Within DFT-r2SCAN, the (311̄) surface plane of Co₅Ni₂ (#12) is found to have a surface energy of 2.27 J/m².
In the lab, Al0.5Ga1.5O3 (alloy, monoclinic beta, C2/m) shows a band gap of 5.15 eV (film, XPS energy loss onset). Ga₃AlO₆ (#2) was studied in DFT-HSE06, where its computed least direct gap equals 4.66 eV.
Within r2SCAN+U, Zn₃VO₅ (#4) (remark: the magnetic order is undecided) is found to have a magnetic moment of 0.11 μB per atom.
Within DFT-r2SCAN, Mn2AlGe2 (Cm) is found to have a volume of 15.2 Å³ per atom.
Within the learned potential PET-MAD, at its own relaxed structure and not DFT's, ScGeNbO₆ (#149) is found to have a volume in a learned potential, at its own relaxed structure of 10.66 Å³ per atom, a formation energy in a learned potential, at its own relaxed structures of -2.714 eV per atom and an energy above rivals in a learned potential, at its own relaxed structures of 138 meV per atom.
Within DFT-r2SCAN, RhNb₃O₁₀ (#6) is found to have a magnetic moment of 0.00 μB per atom.
Within DFT-r2SCAN, Ba2ThGeO6 (Fm-3m) is found to have a magnetic moment of 0.00 μB per atom.
Within DFT-PBEsol, Ti₇Co₃Zn₂C₇ (#123) is found to have a bulk modulus of 229 GPa.
Within DFT-r2SCAN, MnFe₂S₄ (#82) is found to have a magnetic moment of 0.71 μB per atom.
Within r2SCAN+DMFT at 600 K with a fixed double counting, CaY₂CrFe₂C₆ (#38) (double counting: fixed, bands: r2scan, kelvin: 600) is found to have a magnetic ions' share of the states at the poorer edge of the gap by DMFT, taken as 0 if there is no gap or a wide band sets it of 0.00 %.
Within r2SCAN+U, MnVO₃ (#2) is found to have a density of 4.82 g/cm³ and an energy above competing phases of 13 meV/atom.
Experiment gives TiCo3 (Pm-3m) a volume of 11.80 Å³/atom (diffraction). TiCo3 (I4/mmm) (compare: mixture) was studied in DFT (LDA), where its volume in LDA equals 10.70 Å³ per atom, its formation energy in LDA equals -0.251 eV per atom and its largest moment on an atom in LDA equals 0.00 μB.
Within HSEsol, Ge3SiO8 (Cmmm) is found to have a volume of 8.7 Å³ per atom.
Within DFT-r2SCAN, Ru₅B₂ (#194) is found to have a volume of 11.6 Å³ per atom.
Within DFT-r2SCAN, TiNi₂Si₂Bi (#47) is found to have a density of 7.53 g/cm³, an energy above competing phases of 204 meV/atom, a cohesive energy of 4.66 eV/atom and a states at Fermi level of 0.60 per eV per atom.
Within r2SCAN+rVV10, CaCO₃·5H₂O (#9) is found to have a shear modulus of 12 GPa and a Young's modulus of 30 GPa.
TiRu₃O₆ (#2) was studied in r2SCAN+U, where its magnetic moment equals 0.00 μB per atom.
CmOI (#129) was studied in r2SCAN+rVV10, where its computed band gap equals 3.44 eV.
Within DFT-r2SCAN, BeNiCr₂O₅ (#55) is found to have a formation energy of -2.24 eV per atom.
Within r2SCAN+rVV10, Cr₂Ge₃O₁₀ (#8) is found to have a bulk modulus of 259 GPa.
InThMo₂N₅ (#143) was studied in DFT-r2SCAN, where its density equals 8.26 g/cm³, its energy above competing phases equals 142 meV/atom, its cohesive energy equals 5.56 eV/atom and its states at Fermi level equals 0.06 per eV per atom.
purpurite (manganic phosphate) was studied in DFT-r2SCAN, where its volume equals 11.5 Å³ per atom.
LuFe₄As₂ (#136) was studied in DFT-r2SCAN, where its magnetic moment equals 1.50 μB per atom.
TiO(NO₃)₂ (titanyl nitrate) (#62) was studied in r2SCAN+rVV10, where its magnetic moment equals 0.00 μB per atom.